Calculations on Zr5MoN6 (C2/m) with r2SCAN meta-GGA yield a shear modulus of 143 GPa and an elastic modulus of 366 GPa.

With DFT (PBEsol), we obtain for the indium tungsten oxide In₆WO₁₂ (R-3) a ρ of 7.55 g/cm³ and an energy above the convex hull of competing phases of 16 meV per atom.

With a Pourbaix diagram (r2SCAN, with tabulated energies of ions and oxides), we obtain for the scandium nitride Sc₈N₅ (R-3m) (pH: 7) a Pourbaix decomposition energy at pH 7 and 1.23 V of 4.57 eV per atom, an atomic fraction lost to dissolution or gas evolution at pH 7 and 1.23 V (excluding O and H) of 38 % and a volume ratio of oxygen-containing solid products to the parent phase at pH 7 and 1.23 V of 1.3.

Calculations on intermetallic LiHfAl₆(110) surface (Fm-3m) with r2SCAN meta-GGA yield a surface energy of 1.21 J/m^2.

Calculations on Lu₂GeO₅(110) surface (C2/c) with r2SCAN+rVV10 (remark: about 0.5 eV more on a face of like energy) yield an electron affinity χ from a semilocal functional of 3.12 eV and an ionisation potential from a semi-local functional of 7.38 eV.

With r2SCAN meta-GGA, we obtain for MnBa₂B₆O₁₂ (R-3) (remark: the magnetic order is undecided) a magnetization M of 0.24 μB per atom.

Calculations on Mn_{Si} in TiSi₂O₆ (C2/c) with r2SCAN, against HSE06's band edges yield a donor level below the CBM of 2.78 eV, an acceptor ionization energy of 3.48 eV and a min(E_T − E_V, E_C − E_T) for the deepest defect level of 2.43 eV.

Calculations on SrGa2Te2Se2 (Cccm) with HSE06 hybrid DFT yield a magnetization M of 0.00 μB per atom.

With DFT (PBEsol), we obtain for the (001) surface of Zr4PdCd (P4/mmm) a surface energy of 1.37 J/m^2.

With r2SCAN+rVV10, we obtain for neutral V_{Sn} in intermetallic KAgSn₃ (I4mm) a change in net magnetic moment per vacancy of 0.00 Bohr magnetons.

With r2SCAN meta-GGA, we obtain for intermetallic Zr₂Co₂Pb (Cmmm) a ρ of 9.22 g/cm³, an energy above the convex hull of competing phases of 36 meV per atom, an E_coh of 4.99 eV per atom and a DOS at E_F of 0.65 per eV per atom.

Calculations on Ag₃PSe₄ (Pmn2₁) with r2SCANh yield a calculated VBM–CBM gap of 1.46 eV.

With r2SCAN meta-GGA, we obtain for K5GeAs3 (Pnma) a formation energy of -0.56 eV per atom.

Calculations on the (010) surface of La2Pd2Ge (C2/c) with r2SCAN meta-GGA yield a surface energy of 0.99 J/m^2.

Calculations on intermetallic Mn₂Pd₅Cu (I4/mmm) with r2SCAN meta-GGA yield a ρ of 10.15 g/cm³, an energy above the convex hull of competing phases of 21 meV per atom, an E_coh of 4.21 eV per atom and a DOS at E_F of 0.53 per eV per atom.

Calculations on La₂SbH₃(111) surface (C2/m) with r2SCAN meta-GGA yield a surface energy of 0.65 J/m^2.

Calculations on HfSeS (P3m1) with HSE06 hybrid DFT yield a calculated VBM–CBM gap of 1.47 eV.

Calculations on Rb2In7Bi (P-4m2) with r2SCAN+rVV10 yield a magnetization M of 0.00 μB per atom.

With r2SCAN+U, we obtain for the (101) surface of barium zinc vanadium oxide Ba₂ZnV₂O₈ (P2₁/c) a surface energy of 0.64 J/m^2.

Calculations on the (11-2) surface of CaMgPt2P2 (P-3m1) with r2SCAN meta-GGA yield a surface energy of 0.73 J/m^2.

With r2SCAN meta-GGA, we obtain for intermetallic Ho₂In(21-30) surface (P6₃/mmc) a surface energy of 1.08 J/m^2.

Calculations on Mg3Se2S (Cc) with r2SCAN meta-GGA yield a magnetization M of 0.00 μB per atom.

Calculations on the potassium vanadium oxide K₂V₃O₈ (P-1) with r2SCAN+U yield a B_0 of 37 GPa.

With r2SCAN meta-GGA, we obtain for the (201) surface of erbium platinum silicide ErPt₂Si (Pnma) a WF of 4.19 eV.

With BEEF-vdW, on RPBE's structures, we obtain for the (010) surface of yttrium germanide Y₃Ge₄ (Cmcm) a ΔE_ads of O* (DFT, BEEF-vdW) of -1.62 eV.

With r2SCAN+rVV10, we obtain for NdBrF₂ (R-3m) a shear modulus of 22 GPa and an elastic modulus of 56 GPa.

With r2SCAN meta-GGA, we obtain for intermetallic TcCuAl₂ (P4/mmm) a B_0 of 177 GPa.

Calculations on NbBO₄(100) surface (I4₁/amd) with r2SCAN+rVV10 yield an ionisation potential from a semi-local functional of 8.01 eV and an electron affinity χ from a semilocal functional of 4.86 eV.

With r2SCAN meta-GGA, we obtain for the hafnium zinc nitride Hf₂ZnN (P6₃/mmc) a magnetization M of 0.00 μB per atom.

Calculations on the vanadium selenide VSe₅ (Cmcm) (scheme: MBD-FI, parts: layers) with HSE06+TS (on r2SCAN+rVV10's structures) yield an E_exf (HSE06+TS) of 18.78 meV/Å^2.

With r2SCAN meta-GGA, we obtain for intermetallic MnAuSn (F-43m) a ρ of 9.62 g/cm³, an energy above the convex hull of competing phases of -26 meV per atom, an E_coh of 3.54 eV per atom and a DOS at E_F of 0.28 per eV per atom.

Calculations on the (11-26) surface of zinc lead bismuth arsenide ZnPbBiAs (R3m) with RPBE (remark: perhaps lowered by a distortion) yield a surface energy of 0.13 J/m^2.